crystal & space group & case & theory & remark & result & experiment \\
\hline
Ca3Ga2O6 & I4/mmm & - & GGA-PBEsol & without LO-TO splitting & highest-frequency Γ mode without LO–TO splitting 690 cm^-1 & - \\
MgZnPb2Br8 & C2/m & -3% uniaxial strain along [010] & rVV10 & - & average volume per atom 30.4 Å³/atom & - \\
Sr$_{3}$HfTi$_{2}$Pt$_{6}$ & Cmmm & - & r²SCAN & - & ρ 11.63 g/cc; mean nearest-neighbour (NN) spacing 2.830 Å; cell parameter a 4.673 Å; b-axis lattice constant 14.02 Å; unit cell dimension c 7.447 Å; average distance from Hf to its 8 nearest neighbors 2.765 Å & - \\
Al$_{7}$P$_{4}$Sb$_{3}$ & R3m & - & Hartree-Fock+SOC & - & calculated energy gap 5.56 eV & - \\
Ge$_{3}$C & R$\bar{3}$m & - & PET-OMat-S (machine-learned potential) & - & lowest zone-center optical phonon frequency (negative if imaginary) 48.18 cm^-1 & - \\
Cr$_{3}$S$_{2}$ & I4/mmm & - & rVV10 & - & ΔH$_{f}$ -0.24 eV/atom & - \\
RbK4CuO2S & #123 & - & HSE & - & calculated minimum direct band gap 2.724 eV & - \\
AgZrZn2 & P4/mmm & - & HSE & - & density of states N(E) averaged over approximately E$_{F}$ ± 0.2 eV 0.460 states/eV per atom; mean carrier speed at the Fermi energy 6.696 10⁵ m/s & - \\
ScCu$_{3}$ & Fm$\bar{3}$m & - & WC & - & density of states N(E) averaged over approximately E$_{F}$ ± 0.2 eV 0.644 states/eV per atom; mean carrier speed at the Fermi energy 5.161 10⁵ m/s & - \\
SrMgNI & P$\bar{6}$m2 & - & r²SCAN & - & ΔH$_{f}$ -1.05 eV/atom & - \\
CdHgZn2Te3Se & Cm & - & Stillinger-Weber (force field) & - & average volume per atom 29.4 Å³/atom & - \\
Zn$_{2}$SnSiAs$_{4}$ & I$\bar{4}$ & - & r2SCAN+D3(BJ) & - & average volume per atom 23.0 Å³/atom & - \\
CoB$_{2}$ & Pmmn & - & r²SCAN & - & density of states N(E) averaged over approximately E$_{F}$ ± 0.2 eV 0.606 states/eV per atom & - \\
YRhIn$_{2}$ & Cmcm & - & HSE & without LO-TO splitting & highest-frequency Γ mode without LO–TO splitting 178 cm^-1 & - \\
Mg$_{5}$S$_{4}$Te & R3m & - & rMS-RPBEl & doubtful: it includes the strain energy of another functional's geometry & ΔH$_{f}$ -1.28 eV/atom & - \\
YGaSi2O7 & C2 & - & r²SCAN & - & bulk elastic modulus 162 GPa & - \\
MnZn$_{3}$Te$_{4}$ & P$\bar{4}$2m & - & r2SCAN+rVV10 & - & m$_{e}$* 0.17 mₑ & - \\
Mg$_{2}$TiZn$_{6}$ & P6/mmm & - & HSE & - & calculated energy gap 0.00 eV & - \\
CdCN$_{2}$ & R$\bar{3}$m & under +4.5% shear between [0001] and [11$\bar{2}$0] & HSE & - & mean nearest-neighbour (NN) spacing 1.514 Å; minimum first-shell distance around C 1.226 Å; longest C bond length in the first coordination shell 1.226 Å & - \\
CdO & Fm-3m & +1.6% biaxial strain in the (001) plane, other dimensions held & HSE & without LO-TO splitting & highest-frequency Γ mode without LO–TO splitting 250 cm^-1 & unstrained CdO (rocksalt, Fm-3m): highest zone-centre phonon = 262 cm⁻¹ (infrared measurements) \\
Pd$_{2}$AlGa & P4/mmm & - & HSE & - & ΔH$_{f}$ -0.90 eV/atom & - \\
NbCd3 & Pm-3m & - & GGA-PBEsol & - & ΔH$_{f}$ 0.11 eV/atom & - \\
Ta$_{4}$N$_{2}$PAs & P$\bar{6}$m2 & - & GGA-PBEsol & - & ρ 13.29 g/cc; mean nearest-neighbour (NN) spacing 2.282 Å; cell parameter a 3.258 Å; unit cell dimension c 11.66 Å; mean bond length between the Ta site and its 3 nearest neighbours 2.183 Å & - \\
ZnSc$_{4}$Zr & P4/mmm & - & r²SCAN & - & ΔH$_{f}$ -0.12 eV/atom & - \\
L21 Fe$_{2}$GaV & - & biaxially strained by -1.5% in the (001) plane & r²SCAN & - & lowest zone-center optical phonon frequency (negative if imaginary) 227.8 cm^-1 & - \\
TaNb$_{2}$N$_{3}$ & P$\bar{6}$2c & - & OFR2 & - & density of states N(E) averaged over approximately E$_{F}$ ± 0.4 eV 0.157 states/eV per atom; TaN–NbN mixing energy (P$\bar{6}$2m endmembers as reference) -3.600 meV per atom & - \\
Sc$_{2}$TiS$_{4}$ & Cmmm & - & MACE-MPA-0 (machine-learned potential) & - & bulk elastic modulus 74 GPa & - \\
Zn3S2Te & P3m1 & - & Stillinger-Weber (force field) & - & average volume per atom 22.9 Å³/atom & - \\
BN & P$\bar{6}$m2 & uniaxially strained by -3% along [1$\bar{1}$00] & GFN1-xTB (tight binding) & - & average volume per atom 9.1 Å³/atom & unstrained BN (F-43m): volume = 5.91 Å³/atom (diffraction) \\
In2GaAl3As6 & P31m & - & SevenNet-l3i5 (machine-learned potential) & - & average volume per atom 25.6 Å³/atom & - \\
antifluorite Mg$_{2}$C & - & biaxially strained by +3% in the (001) plane & HSE & - & calculated energy gap 1.21 eV & - \\
Mg2Sc2Si2O & I4/mmm & - & HSE & - & calculated energy gap 0.00 eV & - \\